First-principles data

formula & space group & case & method & V/N [Å^3/atom] & lab value \\
\hline
MnCrO$_4$ & Pc, no. 7 & - & r2SCAN+U & 10.2 & MnCrO4 (Cmcm): volume = 12.84 Å³/atom (298 K, diffraction) \\
Tc2OsRh2 & R3m & - & DFT (r2SCAN) & 13.9 & - \\
RbBF4 & F-43m & - & DFT (PBE) & 20.3 & RbBF4 (Pnma): volume = 15.61 Å³/atom (diffraction) \\
K2NaAlH6 & Fm-3m & - & DFT (PBE) & 13.4 & - \\
Hf$_2$Nb$_7$B$_2$C$_9$ & Cmmm, no. 65 & - & DFT (r2SCAN) & 11.0 & - \\
Li2ThSe3 & C2/m & - & rev-vdW-DF2 & 23.6 & - \\
NiRuOF$_6$ & Cm, no. 8 & - & r2SCAN+U & 13.9 & - \\
Sc$_3$ZrSi$_4$ & Pmm2, no. 25 & - & DFT (r2SCAN) & 17.9 & - \\
UMn$_2$Si$_2$ & I4/mmm, no. 139 & - & DFT (r2SCAN) & 16.6 & volume = 15.75 Å³/atom (diffraction) \\
rutile-type ZnF$_2$ & - & - & DFT (PBE) & 12.2 & volume = 11.56 Å³/atom (diffraction) \\
NaAlCrF$_6$ & Pc, no. 7 & - & r2SCAN+U & 11.8 & - \\
Ca$_3$Bi$_2$I$_6$ & R$\bar{3}$m, no. 166 & - & r2SCAN+rVV10 & 40.0 & - \\
Mn2Al3Si & C2 & - & DFT (PBE) & 12.8 & - \\
YAs & F-43m & - & hybrid DFT (HSE06) & 33.6 & YAs (Fm-3m): volume = 24.21 Å³/atom (diffraction) \\
SrGe$_2$S$_5$ & Fdd2, no. 43 & - & DFT (r2SCAN) & 23.8 & - \\
SrAgBi & P63mc & - & DFT (PBE) & 30.5 & SrAgBi (P63/mmc): volume = 29.10 Å³/atom (diffraction) \\
Mn$_5$P$_2$Se$_2$ & P6$_3$mc, no. 186 & - & r2SCAN+rVV10 & 17.6 & - \\
SrTiGeO$_5$ & Cc, no. 9 & - & DFT (r2SCAN) & 12.8 & SrTiGeO5 (P21/c): volume = 12.75 Å³/atom (diffraction) \\
Ni2In-type MnPtGa & - & - & DFT (PBE) & 15.1 & volume = 15.08 Å³/atom (diffraction) \\
ErAuO & R-3m & - & DFT (PBE) & 18.3 & - \\
BaSrMn2O6 & P63/mmc & - & r2SCAN+U & 12.2 & - \\
ThCN & C2/m, no. 12 & spin polarization neglected & DFT (r2SCAN) & 17.1 & - \\
Fe$_3$ScO$_6$ & R3, no. 146 & - & DFT (r2SCAN) & 10.4 & - \\
Li$_4$IrGa$_2$ & I4/mcm, no. 140 & spin polarization neglected & DFT (r2SCAN) & 18.8 & - \\
Cs$_3$Ru$_4$P$_5$ & C2/m, no. 12 & - & r2SCAN+rVV10 & 24.1 & - \\
Mn$_2$O$_3$(OH) & Pmc2$_1$, no. 26 & - & r2SCAN+U & 9.3 & - \\
K2AgI3 & Pnma & - & HSEsol & 38.0 & volume = 38.52 Å³/atom (diffraction) \\
AgFe$_5$O$_8$ & F$\bar{4}$3m, no. 216 & - & r2SCAN+U & 11.3 & - \\
CsPd$_2$P$_2$ & I4/mmm, no. 139 & - & r2SCAN+rVV10 & 23.6 & - \\
LuRhO$_3$ & R$\bar{3}$, no. 148 & spin polarization neglected & DFT (r2SCAN) & 12.1 & - \\
Li$_4$BaTe$_3$ & P4/mmm, no. 123 & - & DFT (r2SCAN) & 26.7 & - \\
Mn$_3$RhAl$_4$ & P4/mmm, no. 123 & - & DFT (r2SCAN) & 13.7 & - \\